Ga<sub>3</sub>Fe<sub>13</sub> (#38) by DFT (r2SCAN) → maximum local moment m<sub>max</sub> 2.79 μ_B, μ_0M_s 2.04 T, absolute DOS spin polarization at E<sub>F</sub> 42 %, energy of the lowest non-ferromagnetic order relative to the ferromagnetic state 115 meV per magnetic atom
Fe<sub>4</sub>TaHf (#164) by DFT (r2SCAN) → maximum local moment m<sub>max</sub> 2.56 μ_B, μ_0M_s 1.10 T, absolute DOS spin polarization at E<sub>F</sub> 32 %, energy of the lowest non-ferromagnetic order relative to the ferromagnetic state 88 meV per magnetic atom
InV2O5 (Cmcm) by DFT (r2SCAN) (remark: the magnetic order is undecided) → maximum local moment m<sub>max</sub> 1.14 μ_B, μ_0M_s 0.36 T, absolute DOS spin polarization at E<sub>F</sub> 100 %, energy of the lowest non-ferromagnetic order relative to the ferromagnetic state 2 meV per magnetic atom
AlVCo<sub>2</sub> (#225) by DFT (r2SCAN) → maximum local moment m<sub>max</sub> 1.12 μ_B, μ_0M_s 0.50 T, absolute DOS spin polarization at E<sub>F</sub> 100 %, energy of the lowest non-ferromagnetic order relative to the ferromagnetic state 98 meV per magnetic atom [experimental value: ordered moment = 0.92 μB (for Co), saturation moment per atom = 0.412 μB (L2_1/B2, partial B2 disorder)]
Ti<sub>2</sub>Na<sub>2</sub>As<sub>2</sub>O (#139) by DFT (r2SCAN) → maximum local moment m<sub>max</sub> 0.49 μ_B, μ_0M_s 0.00 T, energy of the lowest non-ferromagnetic order relative to the ferromagnetic state -20 meV per magnetic atom
Cr<sub>2</sub>MnSe<sub>2</sub>S<sub>2</sub> (#216) by DFT (r2SCAN) → maximum local moment m<sub>max</sub> 4.21 μ_B, μ_0M_s 0.50 T, energy of the lowest non-ferromagnetic order relative to the ferromagnetic state -8 meV per magnetic atom [experimental value: Cr2MnSe2S2 (spinel, Fd-3m): saturation moment per atom = 0.369 μB (1.5 K, extrapolated to zero field, magnetization)]
ULi<sub>3</sub>O<sub>4</sub> (#139) by r2SCAN+U → maximum local moment m<sub>max</sub> 0.84 μ_B, μ_0M_s 0.00 T, energy of the lowest non-ferromagnetic order relative to the ferromagnetic state -4 meV per magnetic atom
Bi<sub>6</sub>PbO<sub>12</sub> (#148) by DFT (r2SCAN) (remark: the magnetic order is undecided) → maximum local moment m<sub>max</sub> 0.15 μ_B, μ_0M_s 0.08 T, absolute DOS spin polarization at E<sub>F</sub> 66 %, energy of the lowest non-ferromagnetic order relative to the ferromagnetic state 2 meV per magnetic atom
BaV8O16 (P-1) by r2SCAN+U (remark: the magnetic order is undecided) → maximum local moment m<sub>max</sub> 1.40 μ_B, μ_0M_s 0.40 T, energy of the lowest non-ferromagnetic order relative to the ferromagnetic state 1 meV per magnetic atom
GaNi<sub>2</sub>SbO<sub>6</sub> (#146) by r2SCAN+U → maximum local moment m<sub>max</sub> 1.68 μ_B, μ_0M_s 0.00 T, energy of the lowest non-ferromagnetic order relative to the ferromagnetic state -10 meV per magnetic atom
Cr<sub>5</sub>Ba<sub>5</sub>O<sub>14</sub> (#164) by DFT (r2SCAN) (remark: the magnetic order is undecided) → maximum local moment m<sub>max</sub> 2.26 μ_B, μ_0M_s 0.00 T, energy of the lowest non-ferromagnetic order relative to the ferromagnetic state -82 meV per magnetic atom [experimental value: ordered moment = 2.1 μB (5-layer polytype, for Cr, 5 K, neutron powder diffraction)]
AlGe₂U (P4/mmm) by revTPSS → maximum local moment m<sub>max</sub> 1.33 μ_B, μ_0M_s 0.00 T, absolute DOS spin polarization at E<sub>F</sub> 0.00 %, energy of the lowest non-ferromagnetic order relative to the ferromagnetic state -40 meV per magnetic atom
NaLa2OsO6 (P21/c) by DFT (r2SCAN) → maximum local moment m<sub>max</sub> 1.36 μ_B, μ_0M_s 0.00 T, energy of the lowest non-ferromagnetic order relative to the ferromagnetic state -12 meV per magnetic atom
paramelaconite (Cu<sub>4</sub>O<sub>3</sub>) by DFT (r2SCAN) → maximum local moment m<sub>max</sub> 0.57 μ_B, μ_0M_s 0.00 T, energy of the lowest non-ferromagnetic order relative to the ferromagnetic state -30 meV per magnetic atom [experimental value: ordered moment = 0.46 μB (for Cu, on Cu²⁺, the only magnetic site, by neutron diffraction, on a natural single crystal)]
GaCr<sub>3</sub>N (#115) by DFT (r2SCAN) → maximum local moment m<sub>max</sub> 2.43 μ_B, μ_0M_s 0.00 T, absolute DOS spin polarization at E<sub>F</sub> 0.00 %, energy of the lowest non-ferromagnetic order relative to the ferromagnetic state -236 meV per magnetic atom
BiPdGd (#216) by DFT (r2SCAN) → maximum local moment m<sub>max</sub> 7.07 μ_B, μ_0M_s 0.00 T, energy of the lowest non-ferromagnetic order relative to the ferromagnetic state -9 meV per magnetic atom
BaCr2O4 (Pmmn) by r2SCAN+U → maximum local moment m<sub>max</sub> 2.42 μ_B, μ_0M_s 0.00 T, energy of the lowest non-ferromagnetic order relative to the ferromagnetic state -21 meV per magnetic atom
CdCuRaF<sub>7</sub> (#14) by r2SCAN+U (remark: the magnetic order is undecided) → maximum local moment m<sub>max</sub> 1.22 μ_B, μ_0M_s 0.16 T, energy of the lowest non-ferromagnetic order relative to the ferromagnetic state 0.0 meV per magnetic atom
TiZr<sub>4</sub>SiSb<sub>2</sub> (#140) by DFT (r2SCAN) (remark: the magnetic order is undecided) → maximum local moment m<sub>max</sub> 0.15 μ_B, μ_0M_s 0.00 T, absolute DOS spin polarization at E<sub>F</sub> 0.00 %, energy of the lowest non-ferromagnetic order relative to the ferromagnetic state 0.0 meV per magnetic atom
MgCrVO4 (Imma) by r2SCAN+U → maximum local moment m<sub>max</sub> 2.44 μ_B, μ_0M_s 0.16 T, energy of the lowest non-ferromagnetic order relative to the ferromagnetic state -33 meV per magnetic atom
Ni<sub>7</sub>Mn<sub>3</sub>Ge<sub>2</sub> (#139) by DFT (r2SCAN) → maximum local moment m<sub>max</sub> 3.73 μ_B, μ_0M_s 1.27 T, absolute DOS spin polarization at E<sub>F</sub> 14 %, energy of the lowest non-ferromagnetic order relative to the ferromagnetic state 30 meV per magnetic atom
MnMoZr (#74) by DFT (r2SCAN) → maximum local moment m<sub>max</sub> 2.75 μ_B, μ_0M_s 0.00 T, absolute DOS spin polarization at E<sub>F</sub> 0.00 %, energy of the lowest non-ferromagnetic order relative to the ferromagnetic state -74 meV per magnetic atom
Gd<sub>2</sub>CaO<sub>4</sub> (#62) by DFT (r2SCAN) → maximum local moment m<sub>max</sub> 6.85 μ_B, μ_0M_s 0.00 T, energy of the lowest non-ferromagnetic order relative to the ferromagnetic state -4 meV per magnetic atom
VMnO<sub>4</sub> (#74) by r2SCAN+U+rVV10 → maximum local moment m<sub>max</sub> 3.27 μ_B, μ_0M_s 0.00 T, energy of the lowest non-ferromagnetic order relative to the ferromagnetic state -37 meV per magnetic atom